When orthorhombic NiGe (space group Pnma) is calculated with PBEsol, the ρ(300 K) is 10.2 uOhm cm. When NiGe (Pnma) is measured, the resistivity is 13.5 μΩ cm (film, 73 nm, 295 K).
When zinc-blende mercuric sulfide is calculated with r2SCAN, the bulk modulus K is 58 GPa. In experiments on HgS (P3221), the bulk modulus is 19.4 GPa (powder, high-pressure X-ray diffraction to 20 GPa).
When cubic AgPbBi$_{3}$Te$_{3}$(3 1 0) (space group Pm-3m) is calculated with r2SCAN+rVV10 (remark: perhaps lowered by a distortion), the surface energy σ is 0.43 J/m^2.
We ran r2SCAN on Mg2TiO3 (space group P63/mmc) and found that its bulk modulus K is 195 GPa.